First-principles data

According to DFT-HSE06, orthorhombic Ag₇CuCr₈Zr₈S₃₂ in Fmm2 has a calculated energy gap of 1.3 eV.

At the DFT-HSE06 level, monoclinic LuZnFeO₄ in P2₁/m shows a net magnetic moment μ of 0.0 Bohr magnetons per atom.

At the the study of adsorption in HSE06+D4 (starting from r2SCAN's structures) level, the (110) surface plane of orthorhombic LiNiSbO₄ in Imma (slab: large) shows an OH adsorption energy (HSE06+D4) of 0.56 eV.

At the RPBE level, the (010) surface plane of orthorhombic Ba₃ZnIn in Cmcm shows an adsorption energy of atomic nitrogen at the GGA-RPBE level of -0.01 eV.

According to r2SCAN+rVV10, tetragonal NaLiTe in P4/nmm has an average volume per atom of 25 Å³/atom. Experimentally, NaLiTe (Pnma) has a volume of 25.07 Å³/atom (diffraction).

According to r2SCAN+rVV10, the (010) surface plane of orthorhombic Sc₃AlSi₂ in Cmcm has an E_vac − EF of 3.0 eV.

According to DFT-r2SCAN, hexagonal ErRhPb in P6̄2m has an average volume per atom of 21 Å³/atom.

At the DFT-r2SCAN level, L21 ScCo₂Ga shows a square root of the Fermi-surface average of v_F² of 3.91 10⁵ m/s, a plasma energy along the a direction of 3.51 eV, a b-axis plasma energy ħω_p of 3.51 eV and a c-axis plasma frequency of 3.51 eV.

At the DFT-HSE06 level, Mg2Al2O5 in Ima2 shows a calculated minimum direct band gap of 5.03 eV.

At the DFT-r2SCAN level, Tm2MgGe2 in P4/mbm shows a volumetric mass density of 7.90 g/cm³, an energy above the lowest-energy combination of other phases of -24 meV/atom and a D(EF) of 0.24 per eV per atom.

According to r2SCAN+rVV10, the (100) surface of CoSbSe in P213 has an electron affinity (semilocal DFT) of 4.55 eV and an ionisation energy I at the semilocal level of 5.25 eV.

At the DFT-r2SCAN level, Ba2Ir3O9 in I23 shows a shear modulus μ of 46 GPa and a Young's modulus (Y) of 118 GPa.